First-principles data

When PS4Tl3 (Pnma) is calculated with rVV10, the E_f is -0.4 eV atom⁻¹.
We ran revPBE+D3 on tetragonal zircon BiO4V and found that its theoretical smallest valence-to-conduction band separation at the same k-point is 2.58 eV.
In the lab, Lu2O3 (Ia-3) shows a volume of 14.04 Å³/atom (diffraction). We ran HSE06+D3 on cubic Lu2O3 and found that its atomic volume is 14 Å³ per atom.
In experiments on NNb (Fm-3m), the volume is 10.57 Å³/atom (diffraction). We ran rev-vdW-DF2 on NNb (Fm-3m) and found that its atomic volume is 11 Å³ per atom.
We ran DFT-PBE on AsK3Se11Ta2 (Cc) and found that its E_f is -0.7 eV atom⁻¹.
When BBe2 (Fm-3m) is measured, the formation enthalpy is -16.7 kcal/mol (298 K). When antifluorite BBe2 (Fm-3m) is calculated with revPBE, the E_f is 0.0 eV atom⁻¹.
When KAg11V4O16 (Pbca) is calculated with B3LYP, the atomic volume is 16 Å³ per atom.
We ran rev-vdW-DF2 on AsFe2 (P4/nmm) and found that its rigidity modulus μ of the isotropic aggregate is 39.7 GPa, its isotropic Young's modulus is 110 GPa, its ν_iso is 0.381, its C11 is 203 GPa, its C12 is 95.0 GPa and its C13 is 134 GPa.
As measured, GeIr (Pnma) has a formation enthalpy of -66.21 kJ/mol (direct synthesis calorimetry). We ran optB86b-vdW on GeIr (Pnma) and found that its E_f is -0.3 eV atom⁻¹.
When full-Heusler HfNi2Sn (Fm-3m) is calculated with r2SCAN+D3, the E_f is -0.5 eV atom⁻¹.
When BiSBr (Pnma) is measured, the formation enthalpy is -168.2 kJ/mol (powder, 298 K, decomposition pressure measurements). We ran LAK on demicheleite-(Br) (BiSBr) (Pnma) and found that its E_f is -0.6 eV atom⁻¹.
Experimentally, GeV3 (Pm-3n) has a volume of 13.65 Å³/atom (diffraction). We ran vdW-DF2 on A15 GeV3 and found that its atomic volume is 14 Å³ per atom.
As measured, Mo3O8Zn2 (P63mc) has a smallest direct gap of 1.9 eV (single crystal, photoelectrochemical photocurrent spectrum). When Mo3O8Zn2 (P63mc) (on the r2SCAN+U structure) is calculated with QSGW, the theoretical smallest valence-to-conduction band separation at the same k-point is 3.51 eV.
Experiment gives AsS4Tl3 (Pnma) a band gap of 1.8 eV. When AsS4Tl3 fangite (on the r2SCAN+rVV10 structure) is calculated with DD-RSH-CAM with spin-orbit coupling, the theoretical Eg is 2.4 eV.
In the lab, AlN (P63mc) shows a refractive index of 2.15 (infrared). We ran BLYP on w-AlN (remark: of the electrons alone, at long wavelengths) and found that its refractive index is 2.09 and its linear birefringence is 0.0448.
We ran revTPSS, Reuss's bound, as under hydrostatic pressure on α-AsGaO4 and found that its bulk modulus K is 28 GPa.
Experimentally, Ba2CaCu2O8Tl2 (I4/mmm) has a volume of 14.52 Å³/atom (diffraction). We ran DFT (r2SCAN) on Ba2CaCu2O8Tl2 (I4/mmm) and found that its atomic volume is 15 Å³ per atom.
Experiment gives HfTe2 (P-3m1) a = 3.951, c = 6.659 Å (CdI2 type). When 1T-HfTe2 is calculated with r2SCAN+rVV10, the cell parameter a is 3.977 Å and the unit-cell parameter c is 6.758 Å.
We ran B3LYP on CeIr2 (Fd-3m) and found that its Ce spin moment is 1.01 Bohr magnetons.
When AgGaS2 (I-42d) is measured, a = 5.75 Å (chalcopyrite, 300 K). When chalcopyrite AgGaS2 is calculated with revTPSS, the cell parameter a is 5.779 Å and the unit-cell parameter c is 10.387 Å.
Experimentally, Ba2MgWO6 (Fm-3m) has a = 8.098 Å. We ran hybrid DFT (HSE06) on double perovskite Ba2MgWO6 (Fm-3m) and found that its cell parameter a is 8.099 Å.
When EuK2Se5Si (P21/c) is calculated with B3LYP, the total magnetic moment per atom is 0.8 Bohr magnetons per atom.
Experiment gives ClCs (Pm-3m) a shear modulus of 10.03 GPa (ClCs type, 298 K, Hill average from single-crystal constants, ultrasonic pulse), a Young's modulus of 25 GPa, a Poisson's ratio of 0.27, a C11 of 36.6 GPa (cubic, single crystal, 298 K) and a C12 of 9.2 GPa (single crystal, 293 K, ultrasonic). When alpha-ClCs is calculated with optB88-vdW, the rigidity modulus μ of the isotropic aggregate is 11.9 GPa, the isotropic Young's modulus is 29.9 GPa, the ν_iso is 0.253, the C11 is 39.1 GPa, the C12 is 10.7 GPa and the C13 is 10.7 GPa.
When HT-CoLiO2 is calculated with rVV10, the C33 is 218 GPa, the C44 is 53.7 GPa and the C66 is 121 GPa.